| formula | symmetry | system | expt. | method | remark | result |
|---|---|---|---|---|---|---|
| tetragonal CsPb₂Cl₅ | - | - | volume = 30.19 Å³/atom (223 K, diffraction) | PBE | - | V/N 32.8 Å3/atom |
| ThMnSbN | P4/nmm | - | - | r2SCAN+rVV10, fully quasi-harmonic | - | mean linear thermal expansion coefficient at 300 K within the full quasi-harmonic approximation (r2SCAN) 9.6 10⁻⁶/K |
| NaLiBa2F6 | P21/c | compare: mixture | - | BEEF-vdW | relaxed again to a b axis 9% longer than its try's | E_f (BEEF-vdW) -3.582 eV per atom; BEEF-vdW ensemble standard deviation of the formation energy 0.251 eV per atom; spread of ΔE = E − E(competing-phase mixture) 18 meV atom⁻¹; share of ensemble functionals that energetically favor it over the mixture of competing phases 3 % |
| Ti2Nb7V | P4mm | - | - | PBE | - | formation energy ΔE_cp relative to the most competing phases 43 meV atom⁻¹ |